When GaNbO4 (C2) is measured, the volume is 12.59 Å³/atom (diffraction). When wolframite-type GaNbO4 is calculated with DFT (PBEsol), the volume per atom is 10.6 Å^3/atom.